According to SevenNet-l3i5 (machine-learned potential), HfV3O8 (No. 47) has a minimum optical phonon frequency ω_min at the Γ point (imaginary modes negative) of 62.96 cm-1.

According to MS2, MoGeSi (No. 123) ((001) in-plane biaxial strain of +1.5%) has a D(E) averaged from about 0.2 eV below to about 0.2 eV above EF of 0.096 states/eV per atom.

At the PET-MAD-S 1.6+D3(BJ) (machine-learned potential) level, CdHg4Se5 (R3m) shows a formation energy from the elements of -0.35 eV atom⁻¹.

According to LDA, NaLiTe2 (No. 194) has a D(E) averaged from about 0.2 eV below to about 0.2 eV above EF of 0.123 states/eV per atom.

According to PBE, TaNb2AsO10 (No. 6) has a V/N of 16.4 Å3/atom.

According to LDA, Se (No. 221) has a V/N of 21.2 Å3/atom. When Se (P21/c) is measured, the volume is 29.25 Å³/atom (150 K, diffraction).

According to r²SCAN+rVV10, La2HfN2Se2 (P-6m2) has a calculated electronic band gap of 0.25 eV.

At the SevenNet-0 (machine-learned potential) level, KCuVN2 (P-4m2) (-1.5% biaxial strain in the (001) plane, other dimensions held) shows a total energy per atom referenced to zero strain of 3.262 meV atom⁻¹ and a half-trace of the in-plane stress tensor (compression negative) of -2.436 GPa.

At the PET-OMat-S (machine-learned potential) level, RbKS3 (No. 36) (under uniaxial strain of -1.5% in the [001] direction) shows a total energy per atom referenced to zero strain of 0.256 meV atom⁻¹ and a uniaxial stress (tension positive) of -0.189 GPa.

According to r2SCAN, Ca2RhO4 (Cmce) has a V/N of 12.4 Å3/atom.

According to MACE-MPA-0 (machine-learned potential), La2YAl3O9 (No. 123) (ε_biax = +1.5% in the (001) plane, all other strains zero) has a total energy per atom referenced to zero strain of 6.773 meV atom⁻¹ and a half-trace of the in-plane stress tensor (compression negative) of 6.443 GPa.

At the PBEsol level, FeGeSSe (No. 26) (remark: not the ground state) shows a V/N of 17.9 Å3/atom.

At the PBE level, HfZrO4 (No. 7) shows an electron band mass of 1.63 m_e.

According to PBE, MnSn3Te4 (No. 221) (remark: not the ground state) has a VRH Poisson's ratio of 0.247, a longitudinal wave speed cL in a polycrystal of 3.559 km s⁻¹, a polycrystalline shear wave velocity of 2.063 km s⁻¹ and a Debye temperature from elastic constants of 217.1 K.

At the PET-MAD-S 1.6 (machine-learned potential) level, Ba2PbZr3O9 (No. 123) (P = 7.5 GPa) shows a V/N of 14.1 Å3/atom.

According to PBE, Bi2AlFeO6 (R3) has a ρ_calc of 8.077 g/cm³, a ⟨dNN⟩ of 2.005 Å, a cell length a of 5.540 Å, a c of 13.85 Å and an average distance from the Al site to its 6 nearest neighbors of 1.953 Å.

According to PBEsol, α-Fe (under uniaxial strain of +2.4% in the [001] direction) (remark: doubtful) has a uniaxial stress (tension positive) of 4.808 GPa.

According to PBE+D3(BJ), SnSiO4 (P2) (+3% uniaxial strain along [100]) has an electron band mass of 0.47 m_e.

According to PBE, calcite-type AlBO3 (R-3c) has an εs of 8.8.

According to PBEsol0, In4SbAs3 (No. 156) ((0001) in-plane biaxial strain of +0.8%) has a calculated electronic band gap of 0.69 eV.

According to SCAN, Al3GaS6 (No. 146) (under uniaxial strain of +2.25% in the [0001] direction) has a calculated min. direct gap of 2.307 eV.

According to LDA, Hf2Nb3 (No. 69) (ε_biax = +1.5% in the (100) plane, all other strains zero) has a D(E) averaged from about 0.2 eV below to about 0.2 eV above EF of 1.626 states/eV per atom.

According to MACE-MPA-0 (machine-learned potential), an atomically thin sheet of CdI2 (isotropic in-plane strain of +4%) has a minimum optical phonon frequency ω_min at the Γ point (imaginary modes negative) of 41.30 cm-1.

At the PBE level, Zr2SnSiO8 (No. 119) ((001) in-plane biaxial strain of +2%) shows an electron band mass of 0.72 m_e.

According to LDA, Si-III has an incompressibility of 90 GPa. Measurements on it find a bulk modulus of 117 GPa (Si-III (bc8), pressure derivative fixed at 5, compression).

At the PBE level, GaAlO3 (No. 8) ((001) in-plane biaxial strain of -3%) shows a V/N of 9.9 Å3/atom.

According to PBE, rocksalt PbTe (No. 225) has a V/N of 35.3 Å3/atom. As measured, it has a volume of 33.36 Å³/atom (120 K, diffraction).

At the r2SCAN level, InGaAl2N4 (P-6m2) (at 8 GPa) shows an electron band mass of 0.21 m_e.

At the PW91 level, Sc2InGaO6 (P-3m1) (-1.6% biaxial strain in the (0001) plane) shows an electron band mass of 0.30 m_e.

At the SevenNet-l3i5 (machine-learned potential) level, PtCu2Al2 (No. 160) shows a VRH shear modulus G of 48.42 GPa, a Young's modulus E in the Hill approximation of 131.1 GPa, a stiffness matrix element C11 of 218.6 GPa, a stiffness matrix element C12 of 129.8 GPa, a stiffness matrix element C13 of 101.0 GPa and a stiffness matrix element C33 of 244.0 GPa.

According to PBE, MgPbSe2 (No. 166) has a formation energy from the elements of -0.86 eV atom⁻¹.

According to WC, an atomically thin sheet of W2Se3S (uniaxial ε = +1% along the shortest lattice translation) has an EA of 3.84 eV.